Simulation summary

Within PBEsol, Be$_{2}$CaP$_{2}$ [P-3m1] is found to have a mean atomic volume of 15.6 Å^3/atom.
hexagonal LiO [P6$_{3}$/mmc] (P = 1.5 GPa) was studied in PW91, where its computed energy gap equals 2.26 eV. Experiment gives LiO (P63/mmc) at ambient pressure an optical gap of 3.0 eV (powder, 295 K, UV/Vis diffuse reflectance).
In$_{3}$STe$_{2}$ [P-3m1] was studied in PBEsol (remark: without LO-TO splitting), where its ω$_{max}$(Γ) equals 145 1/cm.
cubic Rb$_{2}$Se ((001) biaxial strain, ε = +2.4%) was studied in r2SCAN, where its electron band mass equals 0.33 m_0.
matlockite-type BaFBr was studied in r2SCAN, where its mean atomic volume equals 25.4 Å^3/atom. In experiments on BaFBr (P4/nmm), the volume is 25.20 Å³/atom (diffraction).
Within PBE, zinc-blende BP [F-43m] is found to have a mean atomic volume of 11.8 Å^3/atom. When it is measured, the volume is 11.77 Å³/atom (diffraction).
rock-salt MgSe (under uniaxial strain of +3% in the [110] direction) was studied in HSE06@PBE, where its computed energy gap equals 2.40 eV. As measured, unstrained MgSe (zincblende, F-43m) has a band gap of 4.0 eV.
hcp Re [P63/mmc] (-1.2% biaxial strain in the (0001) plane) was studied in AM05 (remark: doubtful), where its ⟨v$_{F}$⟩ equals 5.608 10⁵ m/s.
Within LDA, AgScSe$_{2}$ [P-3m1] (+1.5% (0001) biaxial strain, out-of-plane dimension fixed) is found to have a computed E$_{g}$^dir of 1.022 eV.
cubic TiC ((001) biaxial strain, ε = -0.8%) was studied in MEAM (force field), where its mean atomic volume equals 10.7 Å^3/atom. As measured, unstrained TiC (Fm-3m) has a volume of 10.13 Å³/atom (diffraction).
HfSiC$_{2}$ [R3m] was studied in optB88-vdW (remark: without LO-TO splitting), where its ω$_{max}$(Γ) equals 766 1/cm.
Within GW (G0W0 from PBE), rhombohedral NbKO$_{3}$ [R3m] ((0001) biaxial strain, ε = -1.5%) is found to have a computed energy gap of 3.31 eV.
K2Te [Fm-3m] (+1% biaxial strain in the (001) plane) was studied in PBE, where its strain energy equals 0.727 meV atom⁻¹ and its average in-plane normal stress (+ tensile, − compressive) equals 0.245 GPa.
Within PET-OMAD-S (machine-learned potential), AlB2-type YB$_{2}$ (remark: without LO-TO splitting) is found to have an ω$_{max}$(Γ) of 620 1/cm.
hexagonal diamond (C) was studied in r2SCAN, where its computed energy gap equals 3.57 eV. In experiments on C (diamond, Fd-3m), the band gap is 5.45 eV (298 K).
Within rSCAN, B1 BaTe is found to have a mean atomic volume of 44.3 Å^3/atom. When it is measured, the volume is 42.62 Å³/atom (diffraction).